Computed values

## Ca3ScAu4 in Im-3m
DFT-r2SCAN results
volume: 22.0 Å³/atom

## intermetallic MgGa in #88
DFT-PBEsol results
volume: 18.9 Å³/atom
measured: volume = 19.16 Å³/atom (diffraction)

## Pb3TiO5 in P21
r2SCAN+rVV10 results
volume: 17.2 Å³/atom

## intermetallic LiFe4Ni15 in #123
DFT-r2SCAN results
volume: 10.8 Å³/atom

## rhombohedral tetraaluminium tricarbide
r2SCANh results
volume: 11.4 Å³/atom
measured: volume = 11.42 Å³/atom (diffraction)

## AlAsO4 in I-4
r2SCAN+rVV10 results
volume: 15.7 Å³/atom
measured: volume = 13.29 Å³/atom (diffraction)

## barium iridium oxide Ba2Ir3O8 in #2
DFT-r2SCAN results
volume: 15.2 Å³/atom

## ordered CdGeAs1.5P0.5 in #5
r2SCAN+rVV10 results
volume: 24.2 Å³/atom

## tungsten aluminum germanide WAl6Ge in #149
DFT-r2SCAN results
volume: 15.6 Å³/atom

## Mg2WO5 in Cmcm
DFT-r2SCAN results
volume: 12.0 Å³/atom

## Y2WO6 in I-42m
DFT-r2SCAN results
volume: 14.3 Å³/atom
measured: Y2WO6 (P212121): volume = 13.01 Å³/atom (diffraction)

## SrZnSi in P63/mmc
r2SCAN+rVV10 results
volume: 23.6 Å³/atom

## tin telluride Sn5Te6 in #166
r2SCAN+rVV10 results
volume: 31.8 Å³/atom

## InSiSe3 in #162
DFT-r2SCAN results
volume: 26.2 Å³/atom

## ordered GeTe0.75Se0.25 in #13
r2SCAN+rVV10 results
volume: 25.9 Å³/atom

## MgCl6 in P-1
DFT-r2SCAN results
volume: 25.7 Å³/atom

## Mg3NbRh4 in Pmmm
DFT-r2SCAN results
volume: 15.2 Å³/atom

## Ba2Ca2As2O in #139
DFT-r2SCAN results
volume: 26.9 Å³/atom

## Zn2SiSe4 in #121
DFT-r2SCAN results
volume: 24.0 Å³/atom

## Sc2SiSe in Cmcm
r2SCAN+rVV10 results
volume: 19.0 Å³/atom

## intermetallic Fe4Co in #65
DFT-r2SCAN results
volume: 11.5 Å³/atom

## hafnium titanium carbide Hf2TiC3 in #71
DFT-r2SCAN results
volume: 11.8 Å³/atom

## disodium ditungstate in #36
DFT-r2SCAN results
volume: 12.6 Å³/atom
measured: Na2W2O7 (Cmce): volume = 14.36 Å³/atom (diffraction)

## C15 HfCo2 in #227
DFT-r2SCAN results
volume: 13.6 Å³/atom
measured: volume = 13.68 Å³/atom (diffraction)